Calculated properties

Calculations on trigonal CuGaOSe (P3m1) (with the lattice vectors of CuGaOTe) with PBEsol yield a DOS within ~0.2 eV of E_F of 0.455 states/eV per atom.

Calculations on Li4CaCdSn2 (R-3m) with vdW-DF-cx yield an E_f of -0.42 eV atom⁻¹.

With PBE, we obtain for rutile titania (P4₂/mnm) (+1.5% (001) biaxial strain, out-of-plane dimension fixed) a strain energy per atom of 5.539 meV/atom and a direction-averaged in-plane stress σ_ip (positive for tension) of 5.777 GPa.

With PBEsol, we obtain for rhombohedral LMP (R-3) (remark: not the ground state) a volume of 11.8 Å^3/atom. In the lab, LiMnPO4 (Pnma) shows a volume of 10.81 Å³/atom (diffraction).